Calculated properties

Compound; Space group; Case; experiment; Functional; Remark; Result
AgAuBa2O4; C2/m, no. 12; -; -; MS0; doubtful; electron band mass 0.63 m_e
PtSSe3Zr; P3m1, no. 156; +0.75% biaxial strain parallel to (0001); -; r2SCAN+D3(BJ); -; calculated smallest valence-to-conduction band gap at the same k-point 0.855 eV
strontium hexafluorotitanate (SrTiF6); R-3m, no. 166; -; -; DFT (r2SCAN); doubtful: two programs disagree under PBEsol; total (electronic + ionic) dielectric constant 14.5
Ga2Mg; P6/mmm, no. 191; -; -; optB88-vdW; -; density of states N(E) averaged over approximately E_F ± 0.2 eV 0.365 states/eV per atom
Mg2O3Zn; Immm, no. 71; +1.6% axial strain in the [001] direction; -; DFT (r2SCAN); -; "lattice parameter a 2.986 angstrom; unit-cell edge length b 4.195 angstrom; c-axis length 9.101 angstrom; density 4.718 g/cm³; mean NN distance 2.098 angstrom; shortest bond length from Mg to its first coordination sphere 2.098 angstrom"
AlAsPTl; P-4m2, no. 115; -; -; MGGAC; doubtful; electron band mass 0.12 m_e
CuGaSeTe; I212121; -; -; SCAN+rVV10; -; atomic volume 24.1 A^3/atom
P4Pd2Sr; I4/mmm, no. 139; -; -; WC; -; atomic volume 19.2 A^3/atom
CoSiTa4; I422, no. 97; -; -; vdW-DF3-opt2; -; atomic volume 15.6 A^3/atom
B2CoPd; Amm2, no. 38; -; -; hybrid DFT (HSE06); -; atomic volume 8.9 A^3/atom
O4S4SiSn6; F-43m, no. 216; -; -; DFT-LDA; doubtful: it includes the strain energy of another functional's geometry; mixing enthalpy with respect to F-43m Sn6SiO8 and F-43m Sn6SiS8 61.47 meV atom⁻¹
Al6RhTi; P4/mmm, no. 123; -; -; hybrid DFT (HSE06); -; "density of states N(E) averaged over approximately E_F ± 0.2 eV 0.207 states/eV per atom; Voigt–Reuss–Hill shear modulus 75.82 GPa; modulus of elasticity (Hill average) 190.4 GPa; C11 215.7 GPa; C12 73.74 GPa; C13 98.35 GPa"
ScAgSe2; P-421m; -; -; DFT (r2SCAN); without LO-TO splitting; maximum zone-center phonon frequency (no LO-TO splitting) 230 cm^-1
O7TaTi3; C2221, no. 20; -; -; DFT (r2SCAN); -; magnetic moment 0.20 μB/atom
AuCe2Si2Zn; P-6m2, no. 187; -; -; HSEsol; -; maximum atom-resolved spin moment 1.113 μB
CHfNTi3; Amm2, no. 38; -; -; hybrid DFT (HSE06); -; heat of formation -1.07 eV/atom
layered hexagonal MgMoN2; -; -3% biaxial strain parallel to (10-10); -; optB88-vdW; -; calculated energy band gap 0.70 eV
Cd2HgPbSTe3; Pm, no. 6; -; -; rSCAN; doubtful: the cell and its end members may not have kept one structure; mixing enthalpy with respect to Pm Cd3HgSTe3 and Pm Pb3HgSTe3 17.72 meV atom⁻¹
eta-AuSn4; Ccce, no. 68; -; -; HISS+SOC; -; calculated energy band gap 0.00 eV
CCa2CdIr; P4/mmm, no. 123; -; -; DFT (PBEsol); -; "C33 399.5 GPa; C44 34.23 GPa; Hill-averaged Poisson ratio 0.259; longitudinal wave velocity of the polycrystalline aggregate 4.667 km s⁻¹; transverse sound velocity v_t of the polycrystalline aggregate 2.661 km s⁻¹; elastic Debye temperature θ_D 324.8 K"
Mo5W; C2/m, no. 12; -; -; DFT (r2SCAN); -; room-temperature resistivity 5.8 μΩ·cm
potassium metagallate (KGaO2); P-3m1, no. 164; -; KGaO2 (Pbca): volume = 15.07 Å³/atom (diffraction); DFT (r2SCAN); -; atomic volume 12.2 A^3/atom
CaNi2AgZn2; P-3m1; -; -; hybrid DFT (HSE06); without LO-TO splitting; maximum zone-center phonon frequency (no LO-TO splitting) 212 cm^-1
fct CoPt; -; -2% axial strain in the [001] direction; -; DFT (r2SCAN); -; lowest zone-centre optic mode frequency (negative when imaginary) 162.8 cm^-1